First-principles data

Calculations on copper metaborate CuB2O4 with DFT (PBEsol) yield a high-frequency dielectric constant of 5.23.

Calculations on B21W5 in P63/m with BEEF-vdW yield a rigidity modulus μ of the isotropic aggregate of 243 GPa, an orientation-averaged Young's modulus of 566 GPa and a Poisson's ratio of a randomly oriented polycrystal of 0.166.

With HSE06 hybrid DFT, we obtain for rhombohedral BiFeO3 in R3c a mean atomic volume of 12.6 Å³ per atom. Measurements on it find a volume of 12.46 Å³/atom (298 K, diffraction).

With revPBE, we obtain for Ba3NiTa2O9 in P-3m1 a mean atomic volume of 14.2 Å³ per atom. In the lab, it shows a volume of 13.53 Å³/atom (diffraction).

Calculations on SiB6 (silicon hexaboride) in Pm-3m with r2SCAN0 yield a calculated bandgap energy of 1.16 eV. When SiB6 (Pnnm) is measured, the band gap is 0.5 eV (approximate).

With HSE06 hybrid DFT, we obtain for LiAlO2 in P41212 a calculated E_g (direct) of 6.54 eV.

With rev-vdW-DF2, we obtain for NbSe3 (niobium triselenide) in P21/m a mean atomic volume of 21.6 Å³ per atom. In experiments on it, the volume is 21.24 Å³/atom (diffraction).

With DFT (PBEsol), we obtain for rock salt sodium fluoride in Fm-3m a calculated E_g (direct) of 6.16 eV. In the lab, it shows an optical gap of 10.6 eV (lowest absorption peak).